Calculated properties

We ran r2SCAN+D3 on bcc elemental chromium and found that its spin moment at the Cr site is 2.41 μB. In the lab, Cr (Im-3m) shows an ordered moment of 0.59 μB (for Cr).

We ran QSGW on B2 thallium monochloride (geometry from r2SCAN plus rVV10 nonlocal correlation) and found that its calculated energy gap is 4.28 eV. In the lab, it shows a band gap of 3.2 eV (single crystal, luminescence excitation spectra).

We ran r2SCAN+rVV10 on gamma-lithium aluminium oxide and found that its energy required to separate the solid into free neutral atoms is 5.75 eV atom⁻¹.

When CsLaP4O12 in P21 is calculated with PBE+D3, the V/N is 16.5 Å³/atom. When CsLaP4O12 (P21) is measured, the volume is 16.23 Å³/atom (293 K, diffraction).

We ran r2SCAN meta-GGA on layered perovskite lanthanum dititanate in P21 and found that its energy required to separate the solid into free neutral atoms is 7.01 eV atom⁻¹.

We ran DFT (PBE) on Cs2ZnSn3Se8 in P212121 (remark: it relaxed far from the starting structure) and found that its V/N is 36.8 Å³/atom. In experiments on it, the volume is 32.44 Å³/atom (293 K, diffraction).

We ran BLYP on α-caesium lead chloride and found that its compression modulus is 19 GPa. In experiments on it, the bulk modulus is 20.5 GPa (cubic perovskite, 323 K, adiabatic, from single-crystal constants, pulse ultrasonic elastic constants).

When rock-salt lanthanum monosulphide in Fm-3m is calculated with r2SCAN+rVV10, the formation enthalpy is -2.47 eV atom⁻¹. In the lab, it shows a formation enthalpy of -456 kJ/mol (298 K).